Calculated properties

HSE03 predicts that HfSe (P63/mmc) has a calculated bandgap of 0.0 eV.
GGA-PBEsol predicts that perovskite cadmium titanate (Pnma) (+1.6% axial strain along [001] at fixed cross-section) has a calculated lowest direct bandgap of 2.158 eV. Measurements on unstrained CdTiO3 (Pnma) find a band gap of 2.8 eV (powder, diffuse reflectance).
r²SCAN gives CSi3 (P3m1) a N(E) within ~0.4 eV of EF of 0.145 states/eV per atom.
WC gives Sc4Si2N (I4/mmm) (on the lattice of Sc4Ge2N) a calculated bandgap of 0.0 eV.
HSE predicts that ordered BeS0.5Se0.5 (I-42d) (biaxially strained by -1% in the (100) plane) has a calculated bandgap of 3.6 eV.
GGA-PBEsol predicts that Ca3Mo2O7 (I4/mmm) has a lowest zone-center optical phonon frequency (negative if imaginary) of -63.22 1/cm.
DFT-LDA gives FePtNi2Si5 (Imm2) a N(E) within ~0.2 eV of EF of 0.514 states/eV per atom.
revTPSS predicts that Na3TeF (Pm-3m) (biaxially strained by +1.5% in the (001) plane) has an atomic volume of 21 Å^3/atom.